Within r²SCAN+rVV10, tetragonal BaLa5Al2O2 in P4/mmm is found to have a shear modulus of 37 GPa and a Young's modulus of 94 GPa. orthorhombic LaCo4Ga in Cmmm was studied in r²SCAN, where its largest atomic moment equals 1.86 μB, its magnetisation equals 0.00 T, its size of the spin polarisation at Fermi level equals 0.00 % and its lead of parallel spins over the best other order equals -25 meV per magnetic atom. Experiment gives LaCo4Ga (alloy, P6/mmm) an ordered moment of 1.2 μB (for Co, 293 K, neutron powder diffraction). Within HSE, stannite Cu2CdSiTe4 is found to have a calculated band gap of 1.3 eV. Within r²SCAN+rVV10, against HSE06's band edges, an interstitial H atom in cubic Ca3BiI3 in Pm-3m is found to have a defect's deepest level, from the nearer band edge of 0.79 eV, a defect's donor level, below the conduction-band bottom of 1.21 eV and a defect's acceptor level, above the valence-band top of 0.79 eV. Within r²SCAN, a (100)-oriented surface of monoclinic Eu3(BO3)2 in C2/c is found to have a surface energy of 0.8 J/m². tetragonal Cu2BeSiTe4 in I-42m was studied in HSEsol, where its net magnetic moment equals 0.0 μB per atom. Within r²SCAN+U, GaVF5 in C2/c (remark: the magnetic order is undecided) is found to have a largest atomic moment of 2.25 μB, a magnetisation of 0.41 T and a lead of parallel spins over the best other order of 0.0 meV per magnetic atom. monoclinic Ge31MoTe8Se24 in Cm was studied in r²SCAN+rVV10, where its net magnetic moment equals 0.1 μB per atom.